Simulation summary

With DFT-PBEsol, we obtain for monoclinic Ga4PAs3 (space group No. 7) ((010) plane strained biaxially by +3%) a calculated E_g^dir of 0.163 eV. In experiments on Ga4PAs3 (alloy, F-43m), the band gap is 1.72 eV (film, photoluminescence). With DFT-PBEsol, we obtain for Mg14CuCoO16 (space group P4/mmm) (-4.5% biaxial strain in the (001) plane, other dimensions held) an E_strain of 55.28 meV/atom and a half-trace of the in-plane stress tensor (compression negative) of -23.44 GPa. Calculations on trigonal GaAl2As3 (space group No. 156) ((11-20) plane strained biaxially by +1%) with DFT-r2SCAN yield a lattice constant a of 4.038 Å, a c-axis length of 19.84 Å, a calculated density of 4.163 g/cc, a mean NN distance of 2.463 Å, a shortest Ga–neighbor distance in the first coordination shell of 2.465 Å and a distance from Ga to its farthest first-shell neighbor of 2.478 Å. With GLLB-SC, we obtain for tetragonal HfZrSe4 (space group No. 115) a calculated energy gap of 1.04 eV. With r2SCAN+rVV10, we obtain for trigonal Hf2ZrSe6 (space group No. 162) (P = 3 GPa) a volume of 23.6 A^3/atom. Calculations on CoRhO3 (space group Cmcm) with PBE+U yield a largest local spin magnetic moment μ_spin of 2.740 Bohr magnetons. With DFT-PBE, we obtain for rhombohedral MoRh (space group No. 166) ((0001) plane strained biaxially by +1%) (remark: without LO-TO splitting) a maximum zone-center phonon frequency (no LO-TO splitting) of 177 1/cm. Calculations on In2PAs (space group P3m1) with DFT-PBE yield a ΔH_f of -0.22 eV/atom. Calculations on orthorhombic CsGeI2Br (space group No. 47) with DFT-PBEsol yield a min. optical phonon freq. at Γ (imag. as negative) of -62.06 1/cm. Calculations on wurtzite copper monochloride (space group No. 186) ((0001) plane strained biaxially by +0.5%) with DFT-PBEsol yield a calculated energy gap of 0.42 eV. In experiments on unstrained CuCl (zincblende, F-43m), the band gap is 3.43 eV (direct, Gamma6-Gamma7). With optB88-vdW, we obtain for 3R-tungsten(IV) sulfide a min. optical phonon freq. at Γ (imag. as negative) of 289.1 1/cm. Calculations on monoclinic MoTaAs3 (space group No. 12) with PW91 (remark: doubtful: it includes the strain energy of another functional's geometry) yield a ΔH_f of -0.28 eV/atom. Calculations on H2CoO2 (space group C2/m) with PBE0 yield a largest local spin magnetic moment μ_spin of 2.651 Bohr magnetons. With GW (G0W0@PBEsol), we obtain for α-GeSe (space group Pnma) a calculated energy gap of 0.86 eV. As measured, it has a band gap of 1.14 eV (orthorhombic, single crystal). With DFT-PBEsol, we obtain for CaCu5-type YCo5 a magnetic moment per atom of 1.14 μB/atom. Experimentally, it has a saturation moment per atom of 1.39 μB (CaCu5 type, 4.2 K). Calculations on tetragonal NiCu3 (space group No. 139) with EAM (force field) yield a volume of 11.6 A^3/atom. With DFT-PBEsol, we obtain for fcc gold (P = 16 GPa) a lattice constant a of 3.983 Å, a calculated density of 20.70 g/cc, a mean NN distance of 2.817 Å, a shortest Au–neighbor distance in the first coordination shell of 2.817 Å, a distance from Au to its farthest first-shell neighbor of 2.817 Å and a change in cell volume of -7.082 %. When Au (ccp, Fm-3m) at ambient pressure is measured, the density is 19.32 g/cm³ (293 K). When Au (fcc, Fm-3m) at ambient pressure is measured, a = 4.08 Å. With DFT-PBE, we obtain for pyrite-type SnO2 (space group Pa-3) a lattice constant a of 5.175 Å, a calculated density of 7.223 g/cc and a mean NN distance of 2.113 Å. When SnO2 (cassiterite, P42/mnm) is measured, the density is 6.99 g/cm³ (pure material). Calculations on orthorhombic AgCr5O8 (space group No. 53) with DFT-r2SCAN yield a magnetic moment per atom of 1.07 μB/atom. Calculations on tetragonal InAlPSb (space group No. 115) (-3% uniaxial deformation along [100]) with SevenNet-l3i5 (machine-learned potential) yield an E_strain of 5.226 meV/atom and a tension-positive uniaxial stress of -1.999 GPa. Calculations on orthorhombic AuSn8Sb (space group No. 21) ((001) plane strained biaxially by -0.8%) with DFT-r2SCAN yield a lattice constant a of 6.466 Å, a length of lattice vector b of 12.43 Å, a c-axis length of 6.816 Å, a calculated density of 7.689 g/cc, a mean NN distance of 2.931 Å and a shortest Au–neighbor distance in the first coordination shell of 2.884 Å. Calculations on monoclinic In3GaAs2Sb2 (space group No. 8) ((010) plane strained biaxially by +2.4%) with DFT-r2SCAN yield a distance from In to its farthest first-shell neighbor of 2.896 Å and a strain component in the direction normal to (010) of -1.379 %. Calculations on trigonal Cd4SeTe3 (space group No. 156) ((0001) plane strained biaxially by -1%) with DFT-PBE yield a calculated E_g^dir of 0.280 eV. Calculations on zinc-blende ZnS (space group F-43m) (-0.75% biaxial strain in the (110) plane) with Stillinger-Weber (force field) yield a volume of 19.6 A^3/atom. When unstrained ZnS (F-43m) is measured, the volume is 20.51 Å³/atom (diffraction).